How well do first-principles methods describe CeIrAl4Si2 (P4/mmm)?

Band gap: measured: 0 eV (a metal, no gap) | calculated: rVV10 0.00 eV; DFT (LDA) 0.00 eV; DFT-PBEsol 0.00 eV; DFT-r2SCAN 0.00 eV; mBEEF 0.00 eV; PBEsol+SOC 0.00 eV; DFT-PBE 0.00 eV
Lattice constant c: measured: 8.01 Å (tetragonal KCu4S3 type, 30 K, neutron powder diffraction) | calculated: DFT-PBEsol 7.883 Å
Lattice constant a: measured: 4.236 Å (tetragonal, EuIrAl4Si2-type, powder XRD) | calculated: DFT-PBEsol 4.219 Å